Compound; Space group; Functional; Result; expt.
beta-strontium disilicide; No. 141; HISS; calculated band gap 0.00 eV; SrSi2 (P4132): band gap = 0.04 eV (infrared optical conductivity)
Al2Cu3Y; No. 191; WC; calculated band gap 0.00 eV; -
Co2RhNb; No. 123; r²SCAN; "density of states within about 0.2 eV of the Fermi level 0.696 states/eV per atom; mean Fermi velocity 3.481 10⁵ m/s; Drude plasma energy (mean over directions) 4.806 eV; Drude plasma energy (in the basal plane) 4.754 eV; Drude plasma energy (along c) 4.907 eV; resistivity times mean free path, ρλ (mean over directions) 10.14 10⁻¹⁶ Ω m²"; -
Au3Sr2Ge; No. 166; MACE-MPA-0 (machine-learned potential); "shear modulus (Hill average) 15.05 GPa; Young's modulus (Hill average) 41.00 GPa; elastic constant C11 74.51 GPa; elastic constant C12 35.59 GPa; elastic constant C13 39.69 GPa; elastic constant C33 68.08 GPa"; -